Calculated properties

- MgCdZnS3 [P3m1], selenium-for-sulfur substitution (next to 3 Cd and 3 Zn), substituted fraction x = 1/12: DFT-PBEsol lattice parameter a 3.692 Å, cell length c 9.061 Å, average distance from the impurity site to the 6 nearest atoms 2.667 Å, ΔV_atom/V_atom 1.289 %
- Li2TaNbO6 [Amm2]: DFT-PBE calculated band gap 3.38 eV
- B2 ScAl, tungsten-for-scandium substitution, substituted fraction x = 1/16: DFT-r2SCAN electronic density of states near the Fermi level (within about 0.4 eV) 0.619 states/eV per atom
- KMgZn3AsO3 [Amm2]: SevenNet-0 (machine-learned potential) mean atomic volume 18.0 Å3/atom
- Cu3Au-type Ni3Mn, (1 1 1) surface, t_film = 6.1 Å: DFT-PBEsol magnetic moment per atom 1.33 μ_B/atom
- HgZnSe2 [R3m], Al substituting for Hg, under -1% of biaxial strain in the (0001) plane ({111} on the underlying cubic axes), 1 in 7: DFT (LDA) (remark: doubtful: it includes the strain energy of another functional's geometry) substitution energy E_sub -0.94 eV
- bcc elemental iron, (0 0 1) surface, t_film = 5.7 Å: DFT-PBE electron work function 3.96 eV; vs observed: work function = 4.67 eV ((001) face)
- GeSiS4 [I-4], Bi substituting for Si, 1 in 5: DFT-PBEsol (remark: doubtful: it includes the strain energy of another functional's geometry) substitution energy E_sub 2.84 eV
- SnGe5 [Imm2], (010) surface, 6.2 Å film, hydrogen-capped: PBE+D3(BJ) calculated band gap 0.59 eV
- NbWSTe3 [P3m1], neutral tellurium self-interstitial, 24 atoms per supercell: rev-vdW-DF2 (remark: doubtful: the cells may differ in a second way, such as a distortion that only some of them made, so their differences needn't come from the stated change) maximum host-atom displacement 1.240 Å
- TiNbRu2, (110) film, about 9 Å thick, with Ir for the outermost Ru: DFT-PBEsol (remark: doubtful) electronic density of states near the Fermi level (within about 0.2 eV) 0.608 states/eV per atom
- Ga6Se5S, 2D form: PBE+D3(BJ) (remark: doubtful) ionization potential (IP) 5.63 eV
- Ta2Nb3VN6 [P3]: SCAN mean atomic volume 11.0 Å3/atom
- InAlO3 [R3c]: optB88-vdW (remark: doubtful: it includes the strain energy of another functional's geometry) ΔEf -2.48 eV/atom
- Bi3SbSe3Te3, 2D form: DFT-HSE06 (remark: doubtful) ionization potential (IP) 5.69 eV
- BaIr2P2 [I4/mmm], Se substituting for P, 1 in 10: AM05 electronic density of states near the Fermi level (within about 0.4 eV) 0.412 states/eV per atom
- WSSe [R3m], 2D form, 2L: DFT (LDA) hole effective mass mh* harmonically averaged over directions 0.981 m_0
- AgBiPCl [R3m], 2D form, 3L: r2SCAN+D3(BJ) (remark: doubtful) electron work function 3.50 eV
- AlGaCl6 [C2], sheet, 1 layer: PBE0@PBE calculated band gap 6.11 eV
- LaYSc2O6 [Cm], (0 1 0) surface, t_film = 6.8 Å: DFT-PBEsol (remark: doubtful: it includes the strain energy of another functional's geometry) surface energy σ 1.22 J/m^2
- RhPd [P4/mmm]: SevenNet-0 (machine-learned potential) ΔEf 0.08 eV/atom
- Janus PtSSe [P3m1], sheet, 2 layers: DFT-PBEsol (remark: doubtful) ionization potential (IP) 4.67 eV
- β-trigermanium tetranitride [P6_3/m], bismuth-for-germanium substitution, substituted fraction x = 1/12: PBE+D3(BJ) (remark: doubtful) total magnetic moment per cell 0.500 Bohr magnetons, largest single-site spin moment (m_max) 0.121 Bohr magnetons
- CdCl2-type cadmium dibromide, neutral vacancy on the cadmium sublattice, 36 atoms per supercell: vdW-DF-cx total magnetic moment per cell 2 Bohr magnetons, largest single-site spin moment (m_max) 0.236 Bohr magnetons
- AgCuIn2S4 [I-4], (1 0 0) surface, t_film = 8.4 Å: DFT-r2SCAN calculated minimum vertical band gap 1.041 eV
- MnBi2Te4 [R-3m]: vdW-DF largest single-site spin moment (m_max) 4.317 Bohr magnetons; vs observed: ordered moment = 4.04 μB (for Mn, 10 K, neutron powder diffraction)
- Al3InP4 [P-43m]: WC effective mass of electrons 0.47 m_0
- CaCl2 [Fm-3m]: DFT-PBEsol ΔEf -2.44 eV/atom; vs observed: CaCl2 (Pnnm): formation enthalpy = -795.4 kJ/mol, or -2.748 eV/atom (298 K)
- GaAl3P2As2 [P1], Ge substituting for Al (next to 1 As and 3 P), 1 in 12: DFT-PBE calculated largest energy gap near the Fermi level 1.371 eV, calculated HOMO-LUMO gap 0.000 eV
- NaZnAs [P4/nmm], neutral vacancy on the arsenic sublattice, 24-atom supercell, elemental reference states: PET-OMat-S (machine-learned potential) formation energy 1.98 eV
- GaAl5N6 [Cm], carbon-for-nitrogen substitution (site 6 of 6), with 16.7% carbon: PBE+D3(BJ) calculated largest energy gap near the Fermi level 2.415 eV, calculated HOMO-LUMO gap 0.000 eV
- ScNbC2 [R-3m]: DFT-PBE electronic density of states near the Fermi level (within about 0.2 eV) 0.158 states/eV per atom, mean Fermi velocity ⟨vF⟩ 5.413 10⁵ m/s